First-principles data

orthorhombic monostrontium ruthenate by PBE+D2 -> computed electronic band gap 0.00 eV; vs experimental value: band gap = 0 eV (a metal, no gap)
AlN in Fm-3m, +0.8% biaxial strain in the (111) plane by DFT-HSE06 -> computed electronic band gap 5.98 eV; vs experimental value: unstrained AlN (phase not stated): band gap = 6.2 eV (298 K, second group's measurement, ±0.1 eV, optical absorption)
alpha-elemental tin, at 3 GPa by RPBE -> computed electronic band gap 0.00 eV; vs experimental value: Sn (α, Fd-3m) at ambient pressure: band gap = 0.0 eV (300 K)
GePb<sub>4</sub> in R-3m by PBE+SOC -> computed electronic band gap 0.00 eV
Hf2GeSiO8 in I-4 by DFT (LDA) -> computed electronic band gap 4.42 eV
trigonal ReMo<sub>2</sub>ZrS<sub>8</sub> in P3m1, No. 156 by optB88-vdW -> computed electronic band gap 0.00 eV
CuNi in P-6m2, on the lattice of PdNi by DFT-PBEsol -> computed electronic band gap 0.00 eV
ordered Ga<sub>0.875</sub>Al<sub>0.125</sub>P<sub>0.75</sub>Sb<sub>0.25</sub> in Pm by PBE+D3(BJ) (remark: doubtful: the gap is so narrow that the bands may be crossed or inverted) -> computed electronic band gap 0.12 eV
InGa<sub>2</sub>Al<sub>3</sub>N<sub>6</sub> in P3m1, under uniaxial strain of -2% in the [0001] direction by DFT-PBE -> computed electronic band gap 1.36 eV
β-tetrabromosilane by r2SCAN+D3(BJ) -> computed electronic band gap 4.66 eV
ordered In<sub>0.5</sub>Ga<sub>0.5</sub>NbS<sub>2</sub>Se<sub>2</sub>, freestanding sheet by DFT-HSE06 -> computed electronic band gap 0.68 eV
ordered W<sub>0.5</sub>Mo<sub>0.5</sub>O<sub>3</sub> in Pmc2<sub>1</sub> by DFT-HSE06 -> computed electronic band gap 2.63 eV